Simulation summary

BLYP run on monoclinic ruthenium tetraphosphide, Pb at the P position (next to 3 P and 1 Ru), 1 in every 24 substituted finished: calculated widest DOS gap near the Fermi level EF = 0.225 eV, calculated energy separation between the highest filled and lowest empty states = 0.000 eV; vs lab value: undoped RuP4 (r, CdP4 type, P21/c): band gap 0.38 eV (powder, 300 to 500 K, thermal gap, twice the resistivity activation energy, resistivity vs temperature)
DFT (LDA) run on half-Heusler TiPtGe, Sc at the Pt position, 1 in every 8 substituted finished: calculated widest DOS gap near the Fermi level EF = 0.204 eV, calculated energy separation between the highest filled and lowest empty states = 0.204 eV
DFT-HSE06 run on β-PtO2 (Pnnm) finished: calculated widest DOS gap near the Fermi level EF = 1.892 eV, calculated energy separation between the highest filled and lowest empty states = 1.892 eV; vs lab value: PtO2 (P-3m1): band gap 1.3 eV (film, optical)
B3PW91 run on stannite Cu2HgSnSe4 (I-42m) finished: calculated widest DOS gap near the Fermi level EF = 0.497 eV, calculated energy separation between the highest filled and lowest empty states = 0.497 eV; vs lab value: band gap 0.17 eV (tetragonal)
SOGGA run on K₂Na₂SSe (P4mm, No. 99), As at the S position, 1 in every 4 substituted finished: calculated widest DOS gap near the Fermi level EF = 1.388 eV, calculated energy separation between the highest filled and lowest empty states = 0.000 eV
DD-RSH-CAM run on molybdenite (molybdenum disulphide) (P6₃/mmc, No. 194), Ce at the Mo position, 1 in every 8 substituted (remark: doubtful: the moment doesn't fit the electron count, so bands are partly filled on this k-mesh) finished: calculated widest DOS gap near the Fermi level EF = 0.742 eV, calculated energy separation between the highest filled and lowest empty states = 0.000 eV, M_tot per cell = 0.500 Bohr magnetons, maximum spin magnetic moment on a single atom = 0.115 Bohr magnetons
LC-ωPBE run on MgZn₃O₄ (Cc, No. 9) finished: calculated widest DOS gap near the Fermi level EF = 8.423 eV, calculated energy separation between the highest filled and lowest empty states = 8.423 eV; vs lab value: MgZn3O4 (alloy, P63mc): band gap 3.83 eV (film, optical absorption)
DFT (LDA) run on Cs2MgH4 (I4/mmm) finished: calculated widest DOS gap near the Fermi level EF = 2.657 eV, calculated energy separation between the highest filled and lowest empty states = 2.657 eV
rVV10 run on MnTe₂S₆ (C2/m, No. 12), neutral vacancy on the Te sublattice, 27-atom supercell finished: calculated widest DOS gap near the Fermi level EF = 0.263 eV, calculated energy separation between the highest filled and lowest empty states = 0.000 eV
HISS run on InSeS (P21/c), neutral O interstitial, 24-atom cell finished: calculated widest DOS gap near the Fermi level EF = 2.525 eV, calculated energy separation between the highest filled and lowest empty states = 2.525 eV
DFT-HSE06 run on MgHg₂Te₃ (Cm, No. 8), Se at the Te position (next to 2 Hg and 2 Mg), 1 in every 18 substituted finished: calculated widest DOS gap near the Fermi level EF = 1.035 eV, calculated energy separation between the highest filled and lowest empty states = 1.035 eV
B3PW91 run on kyanite (Al₂SiO₅), In at the Al position (site 2 of 4), 1 in every 8 substituted finished: calculated widest DOS gap near the Fermi level EF = 7.128 eV, calculated energy separation between the highest filled and lowest empty states = 7.128 eV; vs lab value: undoped Al2SiO5 (kyanite, P-1): band gap 9.4 eV (300 K, normal-incidence specular reflectance)